First-principles data

Compound; Space group; System; Functional; Remark; Result; observed
mullite-type Bi2Al4O9; -; +1% uniaxial strain parallel to [010]; PET-OMAD-S (machine-learned potential); -; V/N 12.0 Å3/atom; unstrained Bi2Al4O9 (Pbam): volume 11.91 Å³/atom (diffraction)
TaVO5; Pm; at 6 GPa; PET-OMat-S (machine-learned potential); -; V/N 12.2 Å3/atom; TaVO5 (Pnma) at ambient pressure: volume 16.19 Å³/atom (diffraction)
Pb2FeSi2O7; P-421m; -; PBE+U; -; magnetic moment per atom 0.00 μ_B/atom; -
ZrSnSe4; -; 2D sheet, lattice parameters set to ZrSnS4 values; DFT-LDA; -; work function φ 5.71 eV; -
VHf7Si8; Pmmm; -; r²SCAN; -; density of states N(E) averaged over approximately E_F ± 0.4 eV 0.484 states/eV per atom; -
MgSnAs2; P3m1; -; PET-OMAD-S (machine-learned potential); -; B_0 45 GPa; -
CdZnS2; Cm; +1% uniaxial strain parallel to [001]; GGA-PBEsol; -; V/N 21.8 Å3/atom; -
NaAgO; Pnma; at 8 GPa; r²SCAN; -; V/N 12.8 Å3/atom; NaAgO (I-4m2) at ambient pressure: volume 17.37 Å³/atom (diffraction)
SiCl3; C2/m; -; r²SCAN+D3(BJ); -; minimum optical phonon frequency ω_min at the Γ point (imaginary modes negative) 28.97 cm-1; -
HfWV2O8; Cmmm; nonmagnetic calculation; GGA-PBE; -; "lattice parameter a 6.668 angstrom; b lattice parameter 6.702 angstrom; lattice constant c 5.945 angstrom; mass density 7.402 g/cm^3; avg. NN distance r_NN 1.977 angstrom"; -
MgNiZn; Imma; -2.25% uniaxial strain parallel to [100]; GGA-PBEsol; -; V/N 13.9 Å3/atom; -
Mn2SeTe; P2/m; +1.5% uniaxial strain parallel to [001]; HSE; -; computed bandgap 1.16 eV; Mn2SeTe (alloy, P63mc): band gap 2.7 eV (film, UV-visible optical transmission)
rock-salt AgCl; -; -; GGA-PBEsol; -; energy per atom referenced to the Cmcm structure 22.41 meV per atom; -
Ga2SeS; P6_3mc; [1-100] axis strained by +2%, remaining dimensions unchanged; mBJ; -; computed minimum vertical band gap 2.066 eV; -
GeBrI; -; 2D sheet; GGA-PBEsol; -; in-plane ⟨Y_2D⟩ 24.96 N/m; -
Hf4ZrC5; R-3m; -2.25% biaxial (0001) strain at constant perpendicular cell length; PET-OMAD-S (machine-learned potential); -; "strain energy E_s 21.70 meV per atom; average of the two in-plane principal stresses (tension taken as positive) -13.34 GPa"; -
RbKSn2O3; R-3m; biaxially strained by -0.5% in the (0001) plane; GGA-PBEsol; -; "lattice parameter a 6.065 angstrom; lattice constant c 14.38 angstrom; mass density 4.459 g/cm^3; avg. NN distance r_NN 2.321 angstrom; minimum first-shell coordination distance d_min of O 2.050 angstrom; maximum first-shell O–neighbour separation r_max 2.050 angstrom"; -
MnTe; -; 2D sheet; LDA (VWN); -; "density of states N(E) averaged over approximately E_F ± 0.2 eV 0.714 states/eV per atom; spin polarisation near the Fermi level 55.90 %; largest single-site spin moment (m_max) 1.523 μB"; -
B1 RbBr; -; biaxially strained by +3% in the (110) plane; GGA-PBEsol; without LO-TO splitting; highest Γ-point phonon frequency 89 cm-1; RbBr (Fm-3m): highest zone-centre phonon 88 cm⁻¹ (film, far-infrared transmission)
Ba2Cd2BiAsF2; P4mm; biaxially strained by +1% in the (001) plane; GGA-PBE; -; "lattice parameter a 4.622 angstrom; lattice constant c 9.746 angstrom; mass density 6.552 g/cm^3; avg. NN distance r_NN 2.794 angstrom; minimum first-shell coordination distance d_min of Bi 3.011 angstrom; maximum first-shell Bi–neighbour separation r_max 3.011 angstrom"; -
hcp Cu; P6_3/mmc; biaxially strained by +2% in the (0001) plane; GGA-PBE; -; "density of states N(E) averaged over approximately E_F ± 0.2 eV 0.326 states/eV per atom; avg. Fermi velocity v_F 9.851 10⁵ m/s; average of the two in-plane principal stresses (tension taken as positive) 4.694 GPa"; -
B2 NiMn; -; +2% biaxial (001) strain at constant perpendicular cell length; DFT-LDA; -; magnetic moment per atom 2.19 μ_B/atom; -
Al2B4N5P; Cm; at 1 GPa; r²SCAN+rVV10; -; density of states N(E) averaged over approximately E_F ± 0.4 eV 0.081 states/eV per atom; -
NbNiAl2; I4/mmm; -; MACE-MPA-0 (machine-learned potential); "doubtful: it relaxed to a cell whose proportions differ from the given one's by over 8%; without LO-TO splitting"; highest Γ-point phonon frequency 311 cm-1; -